Task: estimate the rVV10 result for monoclinic ZrHf₂S₂Se₄ [C2, monoclinic].
Answer: atomic volume 25.0 Å³/atom

Task: estimate the LDA result for cubic ordered Lu₃Al₀.₅Ga₀.₅N [Fm3̄m, cubic] (in the unit cell of Sc₆AlGaN₂).
Answer: density of states N(E) averaged over approximately E_F ± 0.2 eV 0.302 states/eV per atom

Q: What does r2SCAN give for triclinic ordered KSbS₀.₅Se₁.₅ [P1, triclinic]?
A: The formation energy from the elements is -0.84 eV atom⁻¹.

Q: What does HISS give for monoclinic ordered Si₀.₇₅Ge₀.₂₅ [C2/m, monoclinic]?
A: The calculated band-gap energy is 1.06 eV.

Q: What does PBEsol give for rhombohedral SrCaNCl [R3m, rhombohedral]?
A: The bulk elastic modulus is 58 GPa.

Q: What does MACE-MPA-0 (machine-learned potential) give for tetragonal SrZn₂GaSi [I4mm, tetragonal] (+2.4% uniaxial deformation along [100]) (remark: without LO-TO splitting)?
A: The maximum zone-center phonon frequency (no LO-TO splitting) is 292 1/cm.

Task: estimate the GW (G₀W₀@HSE06) result for B5N3PAs [Imm2].
Answer: calculated band-gap energy 1.61 eV

Task: estimate the PBEsol result for MnNi3S4 [P-43m] (-2.25% biaxial strain in the (110) plane, other dimensions held) (remark: without LO-TO splitting).
Answer: maximum zone-center phonon frequency (no LO-TO splitting) 450 1/cm

Task: estimate the MACE-MPA-0 (machine-learned potential) result for B20 cobalt monosilicide (+3% strain along [111], no Poisson relaxation) (remark: without LO-TO splitting).
Answer: maximum zone-center phonon frequency (no LO-TO splitting) 394 1/cm
Experiment gives unstrained CoSi (B20 cubic, P213) a highest zone-centre phonon of 423.4 cm⁻¹ (single crystal, 40 K, inelastic neutron scattering).

Task: estimate the PET-OMat-S (machine-learned potential) result for Pb2CdSnTe4 [R-3m].
Answer: G_H 12.53 GPa, aggregate Young's modulus Y (VRH) 33.93 GPa, elastic constant C11 52.65 GPa, elastic constant C12 31.89 GPa, elastic constant C13 30.88 GPa and elastic constant C33 55.12 GPa

Q: What does HSE06+D3(BJ) give for monoclinic ordered ScOI₀.₇₅Br₀.₂₅ [Cm, monoclinic]?
A: The calculated band-gap energy is 3.08 eV.

Q: What does r2SCAN give for α-zinc diphosphide (sheared by +3% between the [001] and [100] axes)?
A: The lowest zone-center optical phonon frequency (negative if imaginary) is 60.01 1/cm, the average high-frequency dielectric constant is 9.031 and the static refractive index n(0) averaged over directions is 3.005.
As measured, unstrained ZnP2 (P41212) has a refractive index of 3.28 (single crystal, at 632.8 nm, in the basal plane, 293 K).

Q: What does LDA give for orthorhombic CaSe₃ [Aea2, orthorhombic] (in the unit cell of CaS₃)?
A: The calculated band-gap energy is 0.00 eV.

Task: estimate the PBEsol result for monoclinic NaAuBaSe₂ [P2/c, monoclinic] (in the unit cell of NaAuPbSe₂).
Answer: static ε_r 10.9

Task: estimate the HSE06 result for rhombohedral ordered Sn₀.₂Si₀.₃Ge₀.₅ [R3m, rhombohedral].
Answer: formation energy from the elements 0.09 eV atom⁻¹

Q: What does PBEsol give for tetragonal Sr₃Lu₂O₅Te [P4/mmm, tetragonal]?
A: The formation energy from the elements is -2.94 eV atom⁻¹.

Q: What does r2SCAN give for rhombohedral K₂PbSe₂O₈ [R3̄m, rhombohedral] (-2.4% isotropic strain within the (112̄0) plane) (remark: without LO-TO splitting)?
A: The maximum zone-center phonon frequency (no LO-TO splitting) is 908 1/cm.

Task: estimate the HSE06 result for monoclinic Hf₃Zr₃As₃P₂N [Cm, monoclinic].
Answer: calculated band-gap energy 0.00 eV

Task: estimate the HSE06 result for trigonal MgLaCuP₂ [P3m1, trigonal].
Answer: formation energy from the elements -1.06 eV atom⁻¹

Task: estimate the optB88-vdW result for rhombohedral ordered In₀.₂Sc₀.₂Al₀.₆N [R3m, rhombohedral].
Answer: hole effective mass m_h* harmonically averaged over directions 0.773 m₀

Q: What does AM05 give for rhombohedral Nb₂Ru₃Co [R3̄m, rhombohedral]?
A: The density of states N(E) averaged over approximately E_F ± 0.2 eV is 1.217 states/eV per atom.

Q: What does PBEsol+D3(BJ) give for orthorhombic BaSrBeAs₂ [Cmc2₁, orthorhombic] (remark: doubtful: it includes the strain energy of another functional's geometry)?
A: The formation energy from the elements is -0.87 eV atom⁻¹.

Task: estimate the LDA result for trigonal Nb₄V₃Mo₂ [P3̄m1, trigonal].
Answer: density of states N(E) averaged over approximately E_F ± 0.2 eV 1.140 states/eV per atom

Q: What does HSE06 give for rhombohedral Cs₃K₂AuSb₂ [R3̄m, rhombohedral] (+1.2% isotropic strain within the (0001) plane)?
A: The calculated band-gap energy is 1.55 eV.